Task: estimate the r2SCAN+rVV10 result for Cs2SeBr4Cl2 (I4/mmm).
Answer: cell volume per atom 32.5 Å3/atom

Q: What does r2SCAN+U give for Fe6OF11 (P1)?
A: The cell volume per atom is 12.0 Å3/atom.

Q: What does r2SCAN+U give for Pu2Cl2F3 (C2/m)?
A: The cell volume per atom is 18.6 Å3/atom.

Task: estimate the r²SCAN result for Ti2Nb4Ge3C3 (C2/c).
Answer: cell volume per atom 14.0 Å3/atom

Task: estimate the r2SCAN+U result for Ag2PuCl6 (Pnnm).
Answer: cell volume per atom 26.9 Å3/atom

Measurements on C6H12N2O7Te (P-1) find a volume of 9.31 Å³/atom (120 K, diffraction).
Task: estimate the r2SCAN+rVV10 result for C6H12N2O7Te (P-1).
Answer: cell volume per atom 8.9 Å3/atom

Q: What does r²SCAN give for Zr2Mn3Ge (P6_3/mmc)?
A: The cell volume per atom is 16.8 Å3/atom.

Task: estimate the r²SCAN result for TiAl8 (I4/mmm).
Answer: cell volume per atom 15.9 Å3/atom

Experimentally, C10H2I2O2S2 (P21/c) has a volume of 16.37 Å³/atom (93 K, diffraction).
Q: What does r2SCAN+rVV10 give for C10H2I2O2S2 (P21/c)?
A: The cell volume per atom is 15.9 Å3/atom.

Q: What does r2SCAN+rVV10 give for Na3Np2SbTe6 (C2/m)?
A: The cell volume per atom is 32.3 Å3/atom.

Q: What does r²SCAN give for Mg2In9Bi (P4/mmm)?
A: The cell volume per atom is 25.6 Å3/atom.

Experimentally, Na4SnO4 (P-1) has a volume of 15.05 Å³/atom (293 K, diffraction).
Q: What does r²SCAN give for sodium orthostannate (Cmcm)?
A: The cell volume per atom is 14.9 Å3/atom.